Crystal & Symmetry & Case & experiment & Method & Remark & Result \\
\hline
MgAl2O4 spinel & - & - & - & TASK & - & hole mass (harmonic mean over directions) 2.766 m_e \\
Ag5In2Sn & I4/mmm & - & - & DFT (r2SCAN) & - & volume 20 Å³/atom \\
Au2 Ga1 Mn1 & Pmmm & - & - & PBEsol+SOC & - & net magnetic moment 0.0 μB/atom \\
ordered CrSCl0.5I0.5 & Pmm2 & - & - & rev-vdW-DF2 & - & formation energy -0.9 eV/atom \\
Ru1 Ta1 & Cmcm & at the lattice parameters of TaCu & - & r2SCAN+rVV10 & - & density of states within about 0.2 eV of the Fermi level 0.982 states/eV per atom \\
B4 N1 P2 Sb1 & Pm & - & - & hybrid DFT (HSE06) & doubtful: it includes the strain energy of another functional's geometry & formation energy 0.1 eV/atom \\
C18H10Cl2O2S2 & P21/c & - & - & DSH & - & theoretical band gap 2.8 eV \\
B4 Ca2 Ga1 O14 Sc3 & R3 & - & - & hybrid DFT (HSE06) & - & theoretical band gap 6.1 eV \\
C6H8As2 & P21/c & pressure: 2 GPa & - & DFT (r2SCAN) & - & hole mass (harmonic mean over directions) 0.369 m_e \\
C6H8N2O2 & P21/c & - & volume 9.31 Å³/atom (293 K, diffraction) & rVV10 & - & volume 8 Å³/atom \\
Ba2MnAl2O6 & R-3m & - & - & hybrid DFT (HSE06) & - & net magnetic moment 0.5 μB/atom \\
Mg5Ir6Al & Immm & - & - & r2SCAN+rVV10 & - & formation energy -0.4 eV/atom \\
Hg2 Mg1 S3 & P-3m1 & - & - & PET-OMAD-S (machine-learned potential) & - & shear modulus (Hill average) 13.34 GPa; Young's modulus (Hill average) 37.75 GPa; elastic constant C11 111.1 GPa; elastic constant C12 54.16 GPa; elastic constant C13 54.72 GPa; elastic constant C33 111.6 GPa \\
Al3 N4 Y1 & R3m & - & - & vdW-DF & - & volume 13 Å³/atom \\
Ga1 Mg1 Ni6 & P4/mmm & - & - & hybrid DFT (HSE06) & - & formation energy -0.2 eV/atom \\
Hf1 Pd1 & P4/nmm & - & - & DFT (r2SCAN) & - & bulk modulus 144 GPa \\